{"compound": "red zinc diphosphide", "method": "DFT (LDA)", "V/N [Å3/atom]": 18.9, "observed": "volume 19.82 Å³/atom (diffraction)"}
{"compound": "Ba2PdCuP2", "space_group": "P-6m2", "method": "r2SCAN+rVV10", "V/N [Å3/atom]": 23.6}
{"compound": "Cs3H2F", "space_group": "Immm", "system": "ε_biax = +0.75% in the (001) plane", "method": "PBEsol+D3(BJ)", "V/N [Å3/atom]": 27.3}
{"compound": "Cs4ZnSb2", "space_group": "R-3m", "method": "SCAN", "V/N [Å3/atom]": 53.0}